Task: estimate the r²SCAN result for tetragonal CaCs2Cl2I2 (space group No. 139) (+3% uniaxial strain along [100]).
Answer: volume 42 Å³ per atom

Task: estimate the BLYP result for orthorhombic CuSrO2.
Answer: density of states within about 0.2 eV of the Fermi level 0.174 states/eV per atom

Q: What does HSE give for SrCaAlNbO6 (space group F-43m)?
A: The volume is 11 Å³ per atom.

Q: What does MACE-MPA-0 (machine-learned potential) give for tetragonal AlPd6Y (space group No. 123)?
A: The energy of formation is -0.7 eV per atom.

Q: What does GGA-PBEsol give for rhombohedral Zn3CdMgS5 (space group No. 160) (+1% uniaxial strain along [1-100])?
A: The energy relative to the unstrained cell is 0.467 meV/atom and the uniaxial stress, positive in tension is 0.721 GPa.

Task: estimate the r²SCAN result for monoclinic Al4In2N5As (space group No. 8).
Answer: density 4.898 g/cm³, mean distance to the nearest neighbour 1.969 Å, lattice constant a 18.00 Å, lattice constant b 3.355 Å, lattice constant c 5.417 Å and β of the conventional cell 90.13 °

Q: What does PBEsol on HSE06 bands + SOC give for trigonal AlGaTeS (space group No. 156)?
A: The electron mobility at 300 K (mean over directions) is 45.09 cm²/(V s), the electron mobility at 300 K (in the basal plane) is 50.17 cm²/(V s), the electron mobility at 300 K (along c) is 34.92 cm²/(V s), the electron mobility at 300 K (in the strained plane, on average) is 50.17 cm²/(V s), the electron mobility at 300 K (normal to the strained plane) is 34.92 cm²/(V s) and the hole mobility at 300 K (mean over directions) is 185.5 cm²/(V s).

Task: estimate the rVV10 result for HfVS2Te2 (space group P-6m2) (on the lattice of HfMoS2Te2).
Answer: lowest optical phonon at the zone centre (negative if imaginary) 19.58 cm⁻¹

Q: What does GGA-PBEsol give for orthorhombic ZnMg3O4 (space group No. 65) (+1.2% biaxial strain in the (001) plane)?
A: The calculated smallest direct gap is 3.267 eV.

Task: estimate the r²SCAN result for monoclinic Pt2Zr2S2Te5Se (space group No. 8).
Answer: volume 26 Å³ per atom

Q: What does GGA-PBEsol give for orthorhombic InTeS (space group No. 63) (at 3 GPa) (remark: doubtful: the k-mesh, or the interpolation on it, may be too coarse; without LO-TO splitting)?
A: The top optical phonon is 256 cm⁻¹.

Task: estimate the DD-PBE0 result for monoclinic RbCs3Fr2H6 (space group No. 8).
Answer: calculated smallest direct gap 4.415 eV

Task: estimate the HSE result for tetragonal AlLiSe2 (space group No. 115).
Answer: calculated band gap 2.9 eV
Measurements on AlLiSe2 (Pna21) find a band gap of 3.6 eV (powder, optical band gap).

Q: What does r²SCAN give for hexagonal InNb4SiC2 (space group No. 187)?
A: The resistivity at 300 K is 33 μΩ cm.

Q: What does rVV10 give for trigonal SnZrHfSe6 (space group No. 149) (-0.5% biaxial strain in the (0001) plane)?
A: The volume is 26 Å³ per atom.

Q: What does SCAN+rVV10 give for tetragonal ZnRuYSi2 (space group No. 119)?
A: The density of states within about 0.2 eV of the Fermi level is 0.642 states/eV per atom.

Task: estimate the r²SCAN result for hexagonal MoZrSe4 (space group No. 187) (remark: doubtful: it includes the strain energy of another functional's geometry).
Answer: energy of formation -1.0 eV per atom

Q: What does GGA-PBEsol give for Ga6SbAs5 (space group Cm) (remark: without LO-TO splitting)?
A: The top optical phonon is 265 cm⁻¹.

Task: estimate the r²SCAN result for triclinic ScLu3S8 (space group No. 1).
Answer: lowest optical phonon at the zone centre (negative if imaginary) 67.12 cm⁻¹, mean electronic relative permittivity 6.857 and long-wavelength refractive index (mean over directions) 2.619

Q: What does GGA-PBEsol give for monoclinic HgZnO2 (space group No. 15) (-4.5% biaxial strain in the (001) plane)?
A: The volume is 13 Å³ per atom.

Q: What does GGA-PBEsol give for Zn2Pd3PtSi4 (space group C2)?
A: The bulk modulus is 140 GPa.

Task: estimate the GGA-PBEsol result for rhombohedral MoWO6 (space group No. 160) (+2% uniaxial strain along [0001], other dimensions held) (remark: without LO-TO splitting).
Answer: top optical phonon 1023 cm⁻¹

Task: estimate the r²SCAN+SOC result for WRuRhPt (space group Pmmm).
Answer: volume 14 Å³ per atom

Task: estimate the r²SCAN result for orthorhombic PbSi3 (space group No. 42).
Answer: elastic Debye temperature 304.6 K

Task: estimate the PET-OMAD-S (machine-learned potential) result for hexagonal GaInZn2Ti2 (space group No. 187).
Answer: lowest optical phonon at the zone centre (negative if imaginary) -38.84 cm⁻¹

Q: What does GGA-PBEsol give for AgHfPO5 (space group C2/c)?
A: The volume is 13 Å³ per atom.

Task: estimate the PET-MAD-S 1.6 (machine-learned potential) result for RbNS3 (space group R3m) (remark: without LO-TO splitting).
Answer: top optical phonon 836 cm⁻¹

Task: estimate the PET-OMat-S (machine-learned potential) result for monoclinic Ir7NiTa4 (space group No. 12) (-2% biaxial strain in the (001) plane).
Answer: energy relative to the unstrained cell 19.89 meV/atom and mean in-plane stress, positive in tension -10.68 GPa

Task: estimate the HSE result for Zr5Ru3 (space group P4/mmm).
Answer: lowest optical phonon at the zone centre (negative if imaginary) 65.93 cm⁻¹

Task: estimate the r²SCAN+rVV10 result for trigonal TiHf3Se5Te3 (space group No. 156) (at 8 GPa).
Answer: density of states within about 0.4 eV of the Fermi level 0.276 states/eV per atom

Task: estimate the rigid-ion Morse (force field) result for orthorhombic Zn2CaO3 (space group No. 71).
Answer: shear modulus (Hill average) 60.73 GPa, Young's modulus (Hill average) 159.1 GPa, Poisson's ratio (Hill average) 0.310, longitudinal speed of sound in a polycrystal 6.365 km/s, transverse speed of sound in a polycrystal 3.339 km/s and elastic Debye temperature 498.1 K

Q: What does PBEsol+D3(BJ) give for cubic Rb4ClBr3 (space group No. 221)?
A: The volume is 37 Å³ per atom.